Simulation summary

compound & symmetry & case & method & remark & result & experiment \\
\hline
Sn$_{3}$O$_{2}$ & R$\bar{3}$m, rhombohedral & - & r²SCAN+rVV10 & - & formation enthalpy -0.90 eV/atom & - \\
Na9Li4Fe3Zr3Ti5O27 & P1 & - & r2SCAN meta-GGA & - & bulk modulus B$_{0}$ 92 GPa & - \\
In$_{2}$S$_{3}$ & R3m, rhombohedral & - & r²SCAN+rVV10 & - & volume 24.0 Å3/atom & In2S3 (R-3c): volume 21.83 Å³/atom (diffraction) \\
zircon-type LuPO4 & I41/amd & - & r2SCAN meta-GGA & - & calculated band-gap energy 6.87 eV & optical gap 8.6 eV (host exciton creation energy) \\
SrBS3 & C2/c & no spin & r2SCAN meta-GGA & - & formation enthalpy -1.22 eV/atom & - \\
AuV$_{3}$O$_{6}$ & P2$_{1}$, monoclinic & - & r²SCAN+U & - & formation enthalpy -2.10 eV/atom & - \\
NbMnP & Pnma & - & DFT (PBEsol) & the magnetic order is undecided & site magnetic moment (max.) 0.90 Bohr magnetons; magnetisation μ$_{0M}$ 0.28 T; magnitude of the spin polarisation of the Fermi-level density of states 59 %; energy change from FM to the most stable non-FM ordering 3 meV per magnetic atom & ordered moment 1.2 μB (orthorhombic Pnma, for Mn, earlier magnetic structure determination) \\
CuAs2O4 & P42/mbc & - & HSE06+D3 & the magnetic order is undecided & site magnetic moment (max.) 0.76 Bohr magnetons; magnetisation μ$_{0M}$ 0.12 T; energy change from FM to the most stable non-FM ordering 0.0 meV per magnetic atom & saturation moment per atom 0.15 μB (tetragonal trippkeite (schafarzikite type), 1.85 K, SQUID magnetization) \\
V$_{8}$O$_{9}$ & R$\bar{3}$c, rhombohedral & - & r²SCAN+U & - & crystal density 5.27 g/cm3; signed distance to the hull of all other phases (positive above) 40 meV/atom & - \\
trirutile-type Bi$_{2}$MgO$_{6}$ & - & - & r²SCAN+rVV10 & - & shear modulus G 70 GPa; Young's modulus 181 GPa & - \\
MgB$_{12}$H$_{9}$ & C2, monoclinic & - & r²SCANh & - & calculated band-gap energy 4.29 eV & - \\
Sc$_{2}$Ta$_{2}$N & P4/nmm, tetragonal & - & r2SCAN meta-GGA & - & magnetic moment per atom 0.01 μB/atom & - \\
Li$_{3}$NbO$_{3}$ & Pm, monoclinic & - & r2SCAN meta-GGA & - & crystal density 4.34 g/cm3; signed distance to the hull of all other phases (positive above) 61 meV/atom; energy of cohesion 5.09 eV/atom & - \\
CsKCoH3 & P3m1 & - & r2SCAN meta-GGA & - & crystal density 2.46 g/cm3; signed distance to the hull of all other phases (positive above) 103 meV/atom; energy of cohesion 2.36 eV/atom; Fermi-level density of states 0.20 per eV per atom & - \\
ScGaHfO$_{5}$ & P2/m, monoclinic & - & r2SCAN meta-GGA & - & formation enthalpy -3.26 eV/atom & - \\
IrAsS$_{3}$ & P2$_{1}$/c, monoclinic & - & r²SCAN+rVV10 & - & crystal density 5.82 g/cm3; signed distance to the hull of all other phases (positive above) 192 meV/atom; energy of cohesion 4.22 eV/atom & - \\
Mg4Te3S & Pmm2 & - & r²SCAN+rVV10 & - & volume 30.3 Å3/atom & - \\
Sc$_{2}$MnCo$_{3}$(20$\bar{2}$1) surface & P6$_{3}$/mmc, hexagonal & - & r²SCAN+rVV10 & - & surface energy γ 2.28 J/m2 & - \\
La$_{3}$MoO$_{6}$ & C2, monoclinic & - & r2SCAN meta-GGA & - & crystal density 6.06 g/cm3; signed distance to the hull of all other phases (positive above) 78 meV/atom; energy of cohesion 6.66 eV/atom & - \\
ScIn3S6 & Pm & - & r²SCAN+rVV10 & - & volume 23.8 Å3/atom & - \\
GaTi$_{3}$O$_{6}$ & P1, triclinic & - & r²SCAN+U & - & volume 12.2 Å3/atom & - \\
P$_{8}$Se$_{3}$S$_{17}$ & C2, monoclinic & - & TASK & - & calculated difference between the minimum direct gap and the fundamental gap with the TASK functional 0.08 eV & - \\
MoB$_{2}$O$_{6}$ & Pmn2$_{1}$, orthorhombic & - & HSE06 hybrid DFT & - & calculated band-gap energy 4.07 eV & - \\
Cr(OH)Cl$_{2}$ & Fddd, orthorhombic & - & r²SCAN+U & - & crystal density 2.67 g/cm3; signed distance to the hull of all other phases (positive above) 33 meV/atom & - \\
Ba$_{4}$Mn$_{2}$TaSbO$_{11}$F & Cm, monoclinic & - & a test of r²SCAN's magnetic order (no splitting calculated) & not an altermagnet & HSE06 mean altermagnetic band splitting 0.000 eV & - \\
SrCaHf$_{2}$O$_{6}$ & Cmcm, orthorhombic & - & r2SCAN meta-GGA & - & crystal density 7.29 g/cm3; energy of cohesion 7.00 eV/atom & - \\
Sb$_{2}$B$_{3}$N$_{3}$TeBr & P321, trigonal & - & r²SCAN+rVV10 & - & crystal density 4.26 g/cm3; signed distance to the hull of all other phases (positive above) 36 meV/atom; energy of cohesion 5.21 eV/atom & - \\
K3Mn5Al2Ge2O18 & P21 & - & r²SCAN+rVV10 & - & shear modulus G 40 GPa; Young's modulus 101 GPa & - \\
AgInS$_{2}$(01$\bar{1}$1) surface & P3m1, trigonal & - & r2SCAN meta-GGA & - & surface energy γ 0.33 J/m2 & - \\
T′-La$_{4}$Ni$_{3}$O$_{8}$ & - & - & r²SCAN+U & - & crystal density 6.87 g/cm3; signed distance to the hull of all other phases (positive above) 122 meV/atom & - \\
W$_{4}$CrFePtCu & P4/nmm, tetragonal & - & r2SCAN meta-GGA & - & volume 14.7 Å3/atom & - \\
NiIn$_{3}$O$_{6}$ & Pcca, orthorhombic & - & r²SCAN+U & - & formation enthalpy -1.63 eV/atom & - \\